Simulation summary

Task: estimate the MACE-MPA-0 (machine-learned potential) result for CsErTe2 in R-3m (remark: not the ground state).
Answer: volume 39.7 Å³/atom

Task: estimate the r2SCAN result for the barium platinum oxide BaPt4O8 in R-3m.
Answer: volume 16.2 Å³/atom

Task: estimate the LDA result for AlP in P42/mnm.
Answer: volume 21.0 Å³/atom

Task: estimate the r²SCAN+D3(BJ)-ATM result for the sodium niobium oxide Na7NbO6 in R3.
Answer: volume 12.8 Å³/atom

Task: estimate the r²SCAN-L result for L21 InPd2Mn.
Answer: volume 16.4 Å³/atom

Q: What does r2SCAN give for half-Heusler IrTiSb in F-43m (uniaxially strained by -1.2% along [110])?
A: The volume is 19.2 Å³/atom.

Task: estimate the PBE0 result for KNaAg2C4N4 in P2/m (at 6 GPa).
Answer: volume 15.4 Å³/atom

Task: estimate the r²SCAN+SOC result for V8MoWAl2 in I4/mmm.
Answer: volume 13.9 Å³/atom

Task: estimate the PET-OMat-S+D3(BJ) (machine-learned potential) result for the yttrium tungsten nitride YWN3 in R3c (at p = 10 GPa).
Answer: volume 11.6 Å³/atom

Q: What does EAM (force field) give for MgZr3Ti2 intermetallic in P4/mmm?
A: The volume is 20.9 Å³/atom.

Q: What does GFN1-xTB (tight binding) give for CaPd7 intermetallic in Fm-3m?
A: The volume is 15.5 Å³/atom.

As measured, VYO4 (I41/amd) at ambient pressure has a volume of 13.28 Å³/atom (diffraction).
Q: What does r2SCAN give for zircon-type VYO4 (at p = 1.5 GPa)?
A: The volume is 13.2 Å³/atom.

Q: What does PBEsol give for ordered MgS0.5Te0.5 in P3m1 (uniaxially strained by -1% along [0001])?
A: The volume is 27.4 Å³/atom.

Task: estimate the LDA result for β-ZrBaP2O8.
Answer: volume 14.5 Å³/atom

Task: estimate the PET-MAD-S 1.6 (machine-learned potential) result for Zn3Hg2S3Se2 in R3m.
Answer: volume 23.3 Å³/atom

Q: What does r2SCAN give for the strontium indium oxide Sr3InO in Pm-3m (under biaxial strain of -1% in the (001) plane)?
A: The volume is 28.0 Å³/atom.

Task: estimate the r2SCAN result for ordered Cs1.5Rb0.5Te in P-4m2.
Answer: volume 58.2 Å³/atom

When Pb3O4 (Pbam) is measured, the volume is 18.19 Å³/atom (180 K, diffraction).
Task: estimate the LDA result for Pb3O4 in P21/c.
Answer: volume 17.4 Å³/atom

Q: What does HSE06 give for Rb2CuBi intermetallic in Cmcm?
A: The volume is 38.8 Å³/atom.

Q: What does LDA give for IrIn intermetallic in Pm-3m?
A: The volume is 16.3 Å³/atom.

Q: What does r2SCAN give for CdNb2O6 in C2/m?
A: The volume is 13.4 Å³/atom.

Q: What does r2SCAN give for Y2Ir2Cu in Immm?
A: The volume is 19.5 Å³/atom.

Q: What does PBEsol give for HfIr2Ga intermetallic in I4/mmm (under biaxial strain of -0.8% in the (001) plane)?
A: The volume is 15.3 Å³/atom.

Q: What does PET-OMAD-S (machine-learned potential) give for Cd3Pt4Ga in I4/mmm?
A: The volume is 16.2 Å³/atom.